Calculated properties

Crystal & Space group & Method & V/N [A^3/atom] & lab value \\
\hline
Dy2InTe & Cmcm, No. 63 & DFT-r2SCAN & 28.4 & - \\
Cs2Cd2S3 & C2/m, No. 12 & HSE06+D3 & 29.9 & - \\
BiIn8Ga16Al7O48 & C2, No. 5 & r2SCANh & 11.2 & - \\
chalcopyrite MgSiAs2 & - & r2SCAN+rVV10 & 23.1 & - \\
Tb2MgPt2 & P4/mbm, No. 127 & DFT-r2SCAN & 22.1 & - \\
CoHf6N4 & Cmcm, No. 63 & DFT-r2SCAN & 13.3 & - \\
ilmenite-type LiNbO3 & - & DFT-r2SCAN & 11.1 & volume = 11.26 Å³/atom (diffraction) \\
LaAu3Al4 & P4/mmm & DFT-r2SCAN & 19.9 & - \\
CaCeAg4 & Imm2, No. 44 & DFT-r2SCAN & 23.5 & - \\
V5Co & Cmmm, No. 65 & DFT-r2SCAN & 12.7 & - \\
fergusonite TbTaO4 & - & DFT-r2SCAN & 12.4 & - \\
SrLaMnTaO6 & Pc, No. 7 & DFT-r2SCAN & 13.2 & - \\
La4SiTe3 & I4/mmm, No. 139 & r2SCAN+rVV10 & 33.0 & - \\
Sr4Nb3O10 & I4/mmm, No. 139 & r2SCAN+rVV10 & 13.6 & - \\
La2Ni3Ge & R-3m & DFT-r2SCAN & 17.4 & - \\
TeO3 & R-3c, No. 167 & r2SCAN+rVV10 & 11.3 & volume = 11.35 Å³/atom (diffraction) \\